First-principles data

| compound | symmetry | case | observed | method | remark | result |
|---|---|---|---|---|---|---|
| GdCu<sub>5</sub> | P6/mmm | - | - | PBEsol | - | density of electronic states g(E) within roughly 0.2 eV on either side of the Fermi level 0.605 states/eV per atom; spin polarization near the Fermi level 3.66 %; highest spin magnetic moment among all atomic sites 6.825 Bohr magnetons |
| Ge2Bi2Te5 | Cm | - | - | PET-OMat-S (machine-learned potential) | without LO-TO splitting | highest-frequency Γ mode without LO–TO splitting 167 cm⁻¹ |
| quartz-type germanium dioxide | - | - | band gap 6.6 eV (hexagonal, quartz type) | HSEsol | - | calculated lowest direct bandgap 5.274 eV |
| Cs2SnI6 | Fm-3m | - | - | r²SCAN | - | Poisson's ratio ν<sub>H</sub> in the Hill approximation 0.271; polycrystalline longitudinal elastic wave velocity v<sub>l</sub> 1.943 km s⁻¹; v<sub>t</sub> (polycrystal) 1.089 km s⁻¹; θ<sub>D</sub>^el 100.6 K |
| Li<sub>2</sub>BiNbO<sub>6</sub> | R-3 | - | - | PBE | without LO-TO splitting | highest-frequency Γ mode without LO–TO splitting 721 cm⁻¹ |
| C49-titanium disilicide | - | uniaxial strain ε = -3% along [010] | - | PBE | - | density of electronic states g(E) within roughly 0.2 eV on either side of the Fermi level 0.272 states/eV per atom; energy relative to the unstrained structure 7.973 meV atom⁻¹; applied uniaxial stress (σ > 0 for tension) -5.688 GPa |
| cubic SbK<sub>3</sub> | - | - | - | PBE | without LO-TO splitting | highest-frequency Γ mode without LO–TO splitting 115 cm⁻¹ |
| NbMo2ReS8 | P3m1 | +1.5% biaxial strain in the (0001) plane | - | LDA | doubtful | highest spin magnetic moment among all atomic sites 0.139 Bohr magnetons |
| Co<sub>3</sub>NiSi<sub>8</sub> | Cmmm | (001) biaxial strain, ε = -0.5% | - | PET-MAD-S 1.6 (machine-learned potential) | - | mean atomic volume 12.5 Å^3/atom |
| sodium selenite | P321 | (0001) biaxial strain, ε = +0.75% | - | PBEsol | - | harmonic mean of the directional hole effective masses 7.001 m₀; energy relative to the unstrained structure 0.364 meV atom⁻¹; mean biaxial stress (tension positive) 0.773 GPa |
| demicheleite-(Cl) (bismuth sulfochloride) | - | - | - | LDA | - | electron effective mass 0.81 m₀ |
| PZT 50/50 | P4mm | uniaxial strain ε = -1% along [001] | - | PBE | - | avg. transverse strain ε<sub>T</sub> 0.237 % |
| Ta2O5 | Cmmm | -1% biaxial strain in the (100) plane | unstrained Ta2O5 (phase not stated): band gap 3.9 eV | HSE06@PBE | - | calculated band gap E<sub>g</sub> 3.97 eV |
| L21 MnNi<sub>2</sub>Ge | - | - | - | PBE | - | total magnetic moment per atom 0.98 μB/atom |
| Sc<sub>2</sub>S<sub>2</sub>Se | I-4m2 | - | - | LDA | - | mean atomic volume 22.8 Å^3/atom |
| LaAgO<sub>2</sub> | P6<sub>3</sub>/mmc | at 20 gigapascals | - | PBE | - | static relative permittivity 9.9 |
| silicon | - | - | Poisson's ratio 0.28 (298 K), Knoop hardness 1150 kgf/mm² (diamond, 300 K), longitudinal speed of sound 9 km/s (cubic), transverse speed of sound 5.84 km/s, Debye temperature 645 K (diamond, 300 K) | rVV10 | - | Poisson's ratio ν<sub>H</sub> in the Hill approximation 0.209; Vickers hardness (empirical model) 9.464 GPa; polycrystalline longitudinal elastic wave velocity v<sub>l</sub> 8.685 km s⁻¹; v<sub>t</sub> (polycrystal) 5.265 km s⁻¹; θ<sub>D</sub>^el 631.6 K |
| ordered SnS<sub>1.5</sub>Se<sub>0.5</sub> | Ima2 | (001) biaxial strain, ε = +2% | - | PBEsol | - | mean atomic volume 24.7 Å^3/atom |
| tungsten phosphide | P-6m2 | under uniaxial strain of +2% in the [11-20] direction, other dimensions fixed | - | SevenNet-l3i5 (machine-learned potential) | - | energy relative to the unstrained structure 4.439 meV atom⁻¹; applied uniaxial stress (σ > 0 for tension) 4.856 GPa |
| KLiNb2O6 | C2 | +2.4% biaxial strain in the (001) plane, other dimensions held | - | PBEsol | doubtful | electron effective mass 2.80 m₀ |
| CrTiN<sub>2</sub> | P4/mmm | uniaxial strain ε = -3% along [001] | - | r²SCAN | - | calculated band gap E<sub>g</sub> 0.00 eV |
| HfNbSe<sub>2</sub>Te<sub>2</sub> | - | 2D form | - | AM05 | - | density of electronic states g(E) within roughly 0.2 eV on either side of the Fermi level 0.514 states/eV per atom |
| Si<sub>2</sub>CGe | P-4m2 | uniaxial strain ε = -1% along [110] | - | PBE | - | mean atomic volume 15.4 Å^3/atom |
| alpha-lithium metaborate | - | at 4 gigapascals | LiBO2 (P21/c) at ambient pressure: optical gap 7.56 eV (vacuum-UV transmission cutoff) | PBEsol | - | calculated band gap E<sub>g</sub> 6.07 eV |
| α-cristobalite-like carbon dioxide | - | (001) biaxial strain, ε = -3.6% | unstrained CO2 (cubic): refractive index 1.4 (at 589 nm, solid CO2) | PBEsol | - | lowest optical phonon frequency at Γ (imaginary shown as negative) 187.0 cm⁻¹; average electronic part of the relative permittivity 3.347; mean long-wavelength refractive index 1.829 |
| SbAlP2 | P-4m2 | - | - | PBEsol | - | theoretical density 3.579 g cm⁻³; mean nearest-neighbour (NN) spacing 2.448 Å; cell length a 3.965 Å; c-axis length 6.220 Å; Sb-site bond length averaged over the 4 nearest neighbours 2.688 Å |
| NiO<sub>8</sub>ICl | R3 | - | - | HSE06 | - | total magnetic moment per atom 0.18 μB/atom |
| nevskite (bismuth monoselenide) | - | (0001) biaxial strain, ε = +1% | - | LDA | - | calculated band gap E<sub>g</sub> 0.00 eV |
| anti-Ruddlesden-Popper Ca4Sb2O | I4/mmm | - | - | WC | - | calculated band gap E<sub>g</sub> 0.83 eV |
| HfCrN2 | P4/mmm | - | - | RPBE | - | ΔE<sub>f</sub> -0.91 eV per atom |
| Ti<sub>2</sub>MoN<sub>3</sub> | P-3m1 | at 20 gigapascals | - | SCAN | - | density of electronic states g(E) within roughly 0.2 eV on either side of the Fermi level 0.461 states/eV per atom |
| BaPbZr2O6 | Pmm2 | - | - | MACE-MPA-0 (machine-learned potential) | - | arithmetic mean of the Voigt and Reuss shear moduli 64.75 GPa; Hill-averaged Young's modulus 167.8 GPa |